| Compound | Space group | Case | Theory | Remark | Result | lab value |
|---|---|---|---|---|---|---|
| TaCo | P4/mmm | keeping the TaPd lattice | DFT (PBEsol) | - | net moment 0.01 μB per atom | - |
| Zr$_2$MnCd | P4/mmm | at 7.5 GPa | hybrid DFT (HSE06) | - | volume 17.9 Å³ per atom | - |
| Ni$_2$Cu$_2$Zn | R$\bar{3}$m | - | DFT (PBEsol) | - | bulk modulus 173 GPa | - |
| GeSe2 | Pbcn | - | vdW-DF-cx | - | density of states within about 0.4 eV of the Fermi level 0.139 states/eV per atom | - |
| HfFe$_4$Zr | F$\bar{4}$3m | - | PET-OMat-S (machine-learned potential) | - | energy of formation -0.30 eV per atom | - |
| ReFeGe | P63/mmc | - | DFT (r2SCAN) | - | energy of formation 0.32 eV per atom | - |
| RbNaMnH$_6$ | F$\bar{4}$3m | keeping the KNaMnH$_6$ lattice | hybrid DFT (HSE06) | - | calculated band gap 4.06 eV | - |
| CuFeF4 | Pbcn | - | PBE+U | - | energy of formation -2.18 eV per atom | - |
| YbNiIn$_2$ | Cmcm | -3% strain along [010], no Poisson relaxation | HSE12s | - | calculated band gap 0.00 eV | - |
| FeCoIn | P3m1 | - | PET-OMat-S (machine-learned potential) | without LO-TO splitting | top optical phonon 248 cm⁻¹ | - |
| VWSiC$_3$ | P3m1 | - | PET-MAD-S 1.6 (machine-learned potential) | - | energy of formation 0.12 eV per atom | - |
| CrVO4-type PVO$_4$ | - | parallel spin configuration | DFT (PBEsol) | - | net moment 0.33 μB per atom | - |
| Sr$_2$HgAsSb | Cmc2$_1$ | +1% (001) biaxial strain | DFT (r2SCAN) | - | energy relative to the unstrained cell 1.551 meV/atom; mean in-plane stress, positive in tension 0.822 GPa | - |
| CFN | Imm2 | - | HSE06+D3 | - | density 1.465 g/cm³; mean distance to the nearest neighbour 1.188 Å; lattice constant b 4.410 Å; lattice constant c 5.428 Å; mean distance from the F site to its first shell of neighbours 1.257 Å | - |
| MoCr2AlC2 | P63/mmc | - | DFT (PBEsol) | - | volume 10.9 Å³ per atom | - |
| Ga$_3$AlN$_4$ | Cm | - | DFT (r2SCAN) | - | hole mass (harmonic mean over directions) 0.517 m_e | - |
| BaCaSnAs$_2$ | Cmc2$_1$ | - | DFT (PBEsol) | - | calculated smallest direct gap 0.676 eV | - |
| Hf$_3$Pt$_5$ | Pbam | - | DFT (PBEsol) | - | bulk modulus 214 GPa | - |
| SrCu$_2$PbSb$_2$ | P$\bar{3}$m1 | - | DFT (PBEsol) | - | bulk modulus 58 GPa | - |
| β-Mn$_2$V$_2$O$_7$ | C2/m | -1.6% (001) biaxial strain | MN15 | - | volume 12.5 Å³ per atom | unstrained Mn2V2O7 (C2/m): volume 12.85 Å³/atom (diffraction) |
| Mg$_2$CdZnSe$_4$ | I$\bar{4}$2m | - | vdW-DF2 | - | volume 28.3 Å³ per atom | - |
| Co6Pt2SiGe3 | P3m1 | - | DFT (r2SCAN) | doubtful: it includes the strain energy of another functional's geometry | energy of formation -0.10 eV per atom | - |
| Mg$_3$CdGeO$_6$ | R3m | - | DFT (r2SCAN) | - | energy of formation -2.05 eV per atom | - |
| L12 VPd$_3$ | - | uniaxially strained by +4.5% along [001] | BEEF-vdW | - | calculated band gap 0.00 eV | - |